Computed values

Hf<sub>2</sub>SSe<sub>3</sub> [P-3m1, trigonal] was studied in HSE06@PBE, where its calculated lowest direct bandgap equals 1.457 eV. In the lab, Hf2SSe3 (alloy, P-3m1) shows a band gap of 1.35 eV (300 K, optical absorption edge).
A sheet of ZrSnSe4 [C2/m] (4 layers) was studied in PBE+D3(BJ), where its cleavage energy equals 0.4 J/m2.
Within PBEsol, Mg<sub>2</sub>HgZn<sub>3</sub>O<sub>6</sub> [C2, monoclinic] is found to have an average electron effective mass of 0.17 m₀.
Within PBE, the Pb<sub>3</sub>CdS<sub>4</sub> (11-20) surface [R-3m, rhombohedral] (10.4 Å slab) is found to have a specific surface energy of 0.3 J/m2.
Within PET-OMat-S+D3(BJ) (machine-learned potential), a free-standing 2D crystal of SnPtS<sub>2</sub>Se<sub>2</sub> [C2/m, monoclinic] (2-layer) is found to have a cleavage energy of 0.4 J/m2.
Within MACE-MPA-0 (machine-learned potential), the NiTi<sub>2</sub> (111) surface [Fm-3m, cubic] (13.5 Å slab) is found to have a specific surface energy of 1.4 J/m2.
Within PBEsol, the Fe<sub>3</sub>C<sub>2</sub> (110) surface [I4/mmm, tetragonal] (8.0 Å slab) is found to have a work function of 5.0 eV.
Within r2SCAN+D3(BJ), substitutional Se on the Cl site (Se<sub>Cl</sub>) (site 2 of 4) in SbI<sub>3</sub>Cl<sub>8</sub> [P-1, triclinic] (on 1 of 24 sublattice sites) is found to have a ΔE<sub>sub</sub> of 1.4 eV.